Simulation summary

Al2 As1 In1 Sr1 (No. 156), P-on-As substitution, 1 in 6 by PBEsol => energy of substitution -0.03 eV
As2 Ga3 P1(100) slab (No. 44), 4.0 Å film by revPBE => electron affinity 3.36 eV
TaMoN2 (P-3m1) by PBEsol (remark: without LO-TO splitting) => highest optical phonon frequency at Γ 605 cm-1
BaCaPb2Ti4O12 (Amm2) by PBE+U (remark: doubtful: it includes the strain energy of another functional's geometry) => alloy formation enthalpy from the Pmm2 parent compounds BaPbTi2O6 and CaPbTi2O6 -0.430 meV/atom
Pt1 S1 Se1 (No. 11) by rev-vdW-DF2 (remark: doubtful: it includes the strain energy of another functional's geometry) => E_form -0.41 eV per atom
C54 TiGe2(001) slab, 11.0 Å film by PBEsol => vacuum work function 4.23 eV
Ga1 In3 P1 Sb3 (No. 38) by vdW-DF-cx => mean atomic volume 31.7 Å^3/atom
O4 Ti1 V1 (No. 65) by HSE06 => magnetization M 0.17 μB per atom
Al1 B1 N2, (11-20) slab, about 7 Å thick, with As for the outermost N by rev-vdW-DF2 => electron affinity 3.95 eV
C1 Mo1 N2 Nb2(11-20) slab (No. 187), 4.4 Å film by rev-vdW-DF2 (remark: doubtful: it includes the strain energy of another functional's geometry) => specific surface energy 3.05 J/m^2
Ba1 Ca2 Sb2(11-20) slab (No. 164), 5.1 Å film by HSE06@PBE => calculated smallest valence-to-conduction band gap at the same k-point 1.939 eV
C1 Hf1 N2 Ti2 (No. 164) by LDA => cell parameter a 3.067 Å, cell parameter along the c axis 7.411 Å, mass density 8.643 g cm⁻³, nearest-neighbor distance averaged over all atoms 2.149 Å, smallest interatomic separation 2.120 Å
MgO (Pm-3n), (001) surface, 3.8 Å film by r²SCAN (remark: doubtful: so small a gap may close between the k-points) => calculated energy band gap 0.02 eV [experimental value: bulk MgO (rock-salt, Fm-3m): band gap 8.0 eV (approximate value)]
Cl2 F4 Zr3, nanosheet by HSE06@PBE => E_vac − E_VBM 4.30 eV
Mo1 Se2 Te2 W1 (No. 6), nanosheet, 1 layer by HSE06 => calculated energy band gap 1.79 eV
beta-HfNI, nanosheet, 2 layers by SevenNet-0+D3(BJ) (machine-learned potential) => cleavage energy 0.34 J/m^2
As1 Na2 P1 Re2 (No. 99), neutral Re vacancy, under +3% of biaxial strain in the (001) plane, 24-atom cell by rSCAN => electronic DOS in a window of about ±0.4 eV centered on the Fermi energy 0.491 states/eV per atom
willemite-II Si3N4, Al-on-Si substitution, 1 in 24 by r2SCAN+D3(BJ) => energy of substitution 1.26 eV
ordered Ta0.5Nb0.5As(010) slab (No. 44), 6.9 Å film by PBEsol => nearest-neighbor distance averaged over all atoms 2.543 Å, slab thickness between the outermost nuclei 5.573 Å, smallest interatomic separation 2.461 Å
In3GaP4 (P1), neutral P vacancy (site 2 of 4), 32-atom cell, from the pure elements by MACE-MPA-0+D3(BJ) (machine-learned potential) => energy of formation 1.53 eV
AuCu, (110) film, about 10 Å thick, with Ti for the outermost Au by PBE (remark: doubtful) => electronic DOS in a window of about ±0.2 eV centered on the Fermi energy 0.992 states/eV per atom
Au3NbSe4 (P-43m) by r²SCAN => E_form -0.38 eV per atom
Ga2 Se4 Sr1 (No. 66), neutral Ga vacancy, 28-atom cell, from the pure elements by PBEsol => energy of formation 3.72 eV
MoP (P-6m2) by r²SCAN => mean atomic volume 14.4 Å^3/atom [experimental value: volume 14.35 Å³/atom (diffraction)]